crystal  symmetry  system  method  result  experimental value
MgZnO2  R3m  at 4 GPa  ωB97X  theoretical smallest direct gap 8.491 eV  MgZnO2 (alloy, P63mc): band gap = 4.5 eV (film)
Ga2Al2PN3  Pmm2  -  PET-MAD-S 1.6 (machine-learned potential)  θ_D from the mean sound velocity 646.9 K  -
CsNa2Au3Br6  C2/m  -  DFT (PBEsol)  m_e* 0.41 m0  -
CoNi2Al3  P-3m1  -  SevenNet-l3i5 (machine-learned potential)  ΔH_f -0.7 eV per atom  -